First-principles data

Compound & Space group & Case & Method & Result & experimental value \\
\hline
Hf$_{2}$TiCN$_{2}$ & P3m1 & Cl at the C position, site fraction 1/4 & r2SCAN & unit cell dimension a 3.212 Å; c-axis lattice parameter 7.778 Å; doped-site bond distance d$_{avg}$, averaged over the 6 nearest neighbours 2.457 Å; change in cell volume per atom 3.494 % & - \\
BaNaP$_{6}$ & Cm & Ta at the Na position, site fraction 1/4 & PBE & unit cell dimension a 9.194 Å; cell length b 7.246 Å; c-axis lattice parameter 6.279 Å; doped-site bond distance d$_{avg}$, averaged over the 4 nearest neighbours 2.539 Å; change in cell volume per atom 2.164 % & - \\
In$_{2}$SbAs & P$\bar{4}$m2 & - & PBE & unit cell dimension a 4.542 Å; c-axis lattice parameter 12.79 Å & - \\
GeSi$_{13}$ & R3m & - & PBEsol & unit cell dimension a 3.854 Å; c-axis lattice parameter 66.06 Å & - \\
chalcopyrite CdSnAs$_{2}$ & I$\bar{4}$2d & - & r2SCAN & unit cell dimension a 6.146 Å; c-axis lattice parameter 12.03 Å & a = 6.093, c = 11.936 Å (chalcopyrite, 300 K) \\
Mo$_{4}$BCP$_{2}$ & P$\bar{3}$m1 & - & PBE & unit cell dimension a 3.211 Å; c-axis lattice parameter 11.49 Å & - \\
Ti7NbN8 & C2/m & - & PBEsol & unit cell dimension a 19.63 Å; cell length b 2.985 Å; c-axis lattice parameter 5.179 Å & - \\
B2 TiOs & Pm-3m & - & PBEsol & unit cell dimension a 3.061 Å; ρ 13.79 g/cm³; mean nearest-neighbor separation 2.651 Å; minimum nearest-neighbour distance 2.651 Å & a = 3.077 Å (B2) \\
LaCuOS & P4/nmm & - & PBEsol & unit cell dimension a 3.939 Å; c-axis lattice parameter 8.380 Å & a = 3.994, c = 8.521 Å \\
WGeSi & P4/mmm & Sn at the Ge position, site fraction 1/8 & PBEsol & unit cell dimension a 3.275 Å; c-axis lattice parameter 8.081 Å; doped-site bond distance d$_{avg}$, averaged over the 10 nearest neighbours 2.740 Å; change in cell volume per atom 1.914 % & - \\
KNaTaNbO$_{6}$ & Pmmm & Sn at the Nb position, site fraction 1/4 & PBEsol & unit cell dimension a 3.981 Å; cell length b 5.621 Å; c-axis lattice parameter 5.635 Å; doped-site bond distance d$_{avg}$, averaged over the 6 nearest neighbours 2.046 Å; change in cell volume per atom 0.991 % & - \\
Sc5GaN6 & P-3m1 & Hf substituting for Sc (site 3 of 3), 1 in 20 & r2SCAN & unit cell dimension a 3.158 Å; c-axis lattice parameter 15.34 Å; doped-site bond distance d$_{avg}$, averaged over the 6 nearest neighbours 2.213 Å; change in cell volume per atom -0.003 % & - \\